DFT results

When Sc3IrO6 in R-3 is calculated with LDA, the computed maximum gap around the Fermi energy is 1.931 eV and the computed E_LUMO − E_HOMO is 1.931 eV.

We ran DD-r2SCANH on ordered AlP0.5As0.5 in C2 and found that its computed maximum gap around the Fermi energy is 2.257 eV and its computed E_LUMO − E_HOMO is 2.257 eV.

When a cadmium-on-zinc substitution in FrZnAs in P6_3/mmc (1 in 8) is calculated with HSE06, the computed maximum gap around the Fermi energy is 0.558 eV and the computed E_LUMO − E_HOMO is 0.558 eV.

We ran HSE06 on AuSi15C16 in Cm and found that its computed maximum gap around the Fermi energy is 1.512 eV, its computed E_LUMO − E_HOMO is 0.802 eV and its largest on-site spin moment is 0.427 Bohr magnetons.

We ran PBEsol on a neutral Re vacancy in KReO4 in I41/a (24-atom cell) and found that its computed maximum gap around the Fermi energy is 2.002 eV and its computed E_LUMO − E_HOMO is 0.269 eV.

We ran HSE06 on Ba2CdWO6 in I4/m and found that its computed maximum gap around the Fermi energy is 4.696 eV and its computed E_LUMO − E_HOMO is 4.696 eV.

We ran HSE06 on MgCd3Hg2Te6 in P3m1 and found that its computed maximum gap around the Fermi energy is 0.852 eV and its computed E_LUMO − E_HOMO is 0.852 eV.

We ran CAM-B3LYP on RbBeCl3 in Cmc2_1 and found that its computed maximum gap around the Fermi energy is 9.664 eV and its computed E_LUMO − E_HOMO is 9.664 eV.

When BaCa2P2 in P-3m1 is calculated with HSE06, the computed maximum gap around the Fermi energy is 2.227 eV and the computed E_LUMO − E_HOMO is 2.227 eV.

When a boron-on-gallium substitution in ordered In0.5Ga0.25Al0.25Sb in P-4m2 (1 in 4) is calculated with HSEsol, the computed maximum gap around the Fermi energy is 0.513 eV and the computed E_LUMO − E_HOMO is 0.513 eV.

We ran HSE06 on Mg2ZnSSe2 in Cmc2_1 and found that its computed maximum gap around the Fermi energy is 3.495 eV and its computed E_LUMO − E_HOMO is 3.495 eV.

When a copper-on-niobium substitution in monoclinic gadolinium niobate (25% Cu) is calculated with DD-PBE0, the computed maximum gap around the Fermi energy is 2.494 eV, the computed E_LUMO − E_HOMO is 1.781 eV, the total magnetization of the cell is 26 Bohr magnetons and the largest on-site spin moment is 6.926 Bohr magnetons. Measurements on undoped GdNbO4 (monoclinic fergusonite, C2/c) find a band gap of 4.93 eV (powder, UV-vis diffuse reflectance).

We ran HISS on Hf3Sn2S2Se8 in P-3m1 and found that its computed maximum gap around the Fermi energy is 1.094 eV and its computed E_LUMO − E_HOMO is 1.094 eV.

When a neutral vacant lithium site in Na2LiRhH6 in Fm-3m (40-atom cell) is calculated with DD-PBE0, the computed maximum gap around the Fermi energy is 3.266 eV, the computed E_LUMO − E_HOMO is 0.000 eV, the total magnetization of the cell is 1 Bohr magnetons and the largest on-site spin moment is 0.070 Bohr magnetons.

When an iron-on-ruthenium substitution in C54 RuAl2 (1 in 16) is calculated with HSE06, the computed maximum gap around the Fermi energy is 0.626 eV and the computed E_LUMO − E_HOMO is 0.626 eV. Experimentally, undoped RuAl2 (Fddd) has a band gap of 0.3 eV (polycrystal, 95% dense, Arrhenius fit of resistivity above 500 K).

When a neutral oxygen interstitial defect in Ga7As5Sb2 in P1 (28-atom cell) is calculated with HSE06, the computed maximum gap around the Fermi energy is 0.865 eV and the computed E_LUMO − E_HOMO is 0.865 eV.